rhombohedral ordered Mg₀.₅Cd₀.₅Te in R3m, (112̄0) face, film 7.0 angstroms in thickness; HSE06@PBE; electron affinity: 3.42 eV
zinc-blende Si₀.₅Ge₀.₅ in F4̄3m, (110) face, 13.7-Å-thick slab passivated with hydrogen; LDA; electron affinity: 3.73 eV
orthorhombic ordered Sn₀.₅Si₀.₅O₂ in Cmmm, (010) face, film 6.5 angstroms in thickness; PBEsol+D3; electron affinity: 6.02 eV
rhombohedral sodium bismuth sulfide (NaBiS₂) in R3̄m, (112̄0) face, film 4.0 angstroms in thickness; revPBE+D3(BJ); electron affinity: 2.42 eV
monoclinic ordered In₀.₅Ga₀.₅N in Cm, (010) face, film 5.0 angstroms in thickness; PBEsol; electron affinity: 4.75 eV
cadmium telluride (CdTe), (110) face, film 11.4 angstroms in thickness; HSE06@PBE; electron affinity: 3.64 eV [measured: CdTe (F-43m): electron affinity = 4.28 eV]
tetragonal calcium carbide (CaC₂) in I4/mmm, (001) face, film 15.8 angstroms in thickness; HSE06; electron affinity: 4.15 eV
cubic aluminum nitride (AlN) in F4̄3m, (110) face, film 10.8 angstroms in thickness; HSE06@PBE; electron affinity: 2.59 eV [measured: AlN (phase not stated): electron affinity = 1.9 eV (clean surface, approximate)]